PBE run on Co6TiGe6 [P6/mmm, #191] finished: ΔH_f = -0.19 eV per atom
PBE+D3(BJ) run on rhodium ditelluride (RhTe2) [C2/m, #12] finished: volume = 23.3 Å³/atom [measured: RhTe2 (Pa-3): volume 22.27 Å³/atom (diffraction)]
PBEsol run on sinoite (disilicon dinitride oxide), (110)-oriented surface, film thickness 14.1 Å finished: mean distance to the closest neighbouring atom = 1.661 Å, z_max − z_min of the slab's atomic positions = 12.53 Å, minimum interatomic distance = 1.608 Å
HSE06 run on BiScO2S [P-6m2, #187] finished: calculated widest DOS gap near the Fermi level E_F = 2.524 eV, calculated HOMO-LUMO energy gap ΔE_HL = 2.524 eV
HSE06@PBE run on beta-NaFeO2-type zinc germanium dinitride, (100)-oriented surface, film thickness 8.3 Å finished: calculated electronic band gap = 2.20 eV [measured: bulk ZnGeN2 (Pna21): band gap 3.2 eV]
PET-OMat-S (machine-learned potential) run on PtMn3Fe4 [P4/mmm, #123] finished: compression modulus = 142 GPa
PBE+D3(BJ) run on TiSSe [P3m1] finished: ΔH_f = -1.27 eV per atom
vdW-DF2 run on Zr2HfN3 [P-3m1, #164] (remark: doubtful: it includes the strain energy of another functional's geometry) finished: ΔH_f = -1.86 eV per atom